{"compound": "LiBa₂CuAs₂", "space_group": "No. 187", "method": "GGA-PBE", "calculated E_g (direct) [eV]": 0.18}
{"compound": "YbTh(PO4)2", "space_group": "Pc", "method": "r²SCAN", "calculated E_g (direct) [eV]": 0.29}
{"compound": "CaYbF4", "space_group": "P4/nmm", "method": "HSE", "calculated E_g (direct) [eV]": 2.27}
{"compound": "TlCu3S2", "space_group": "C2/m", "method": "HSE", "calculated E_g (direct) [eV]": 1.32, "calculated SOC-corrected band gap [eV]": 1.00}
{"compound": "Zn₂Ti₃O₈", "space_group": "No. 166", "method": "HSE", "calculated E_g (direct) [eV]": 3.80}
{"compound": "tungsten oxytribromide", "space_group": "No. 102", "method": "HSE", "calculated E_g (direct) [eV]": 1.36}
{"compound": "SrPtS", "space_group": "Pnma", "method": "HSE", "calculated E_g (direct) [eV]": 1.24}
{"compound": "SiSbH", "space_group": "Cmc21", "method": "HSE06+D3", "calculated E_g (direct) [eV]": 2.04, "mass density [g/cm^3]": 4.37, "decomposition energy ΔE_d (compound minus competing phases) [meV per atom]": 129}
{"compound": "ScBr₂F", "space_group": "No. 71", "method": "HSE", "calculated E_g (direct) [eV]": 4.23}
{"compound": "InSnCl₃", "space_group": "No. 63", "method": "HSE", "calculated E_g (direct) [eV]": 2.75}
{"compound": "gallium(I) tetrachloroaluminate", "space_group": "No. 52", "method": "HSE", "calculated E_g (direct) [eV]": 5.41}
{"compound": "CaSnN₂", "space_group": "No. 166", "method": "HSE", "calculated E_g (direct) [eV]": 2.83, "observed": "band gap 2.3 eV (UV-vis diffuse reflectance)"}
{"compound": "MgTiN₂", "space_group": "No. 59", "method": "HSE", "calculated E_g (direct) [eV]": 1.98, "mass density [g/cm^3]": 3.48}
{"compound": "PbTiTeO6", "space_group": "P312", "method": "HSE", "calculated E_g (direct) [eV]": 2.78}
{"compound": "La₂CoGaO₆", "space_group": "No. 148", "method": "GGA-PBEsol", "calculated E_g (direct) [eV]": 0.64}
{"compound": "proustite (silver thioarsenite)", "method": "HSE", "calculated E_g (direct) [eV]": 2.47, "observed": "smallest direct gap 2.17 eV (optical absorption)"}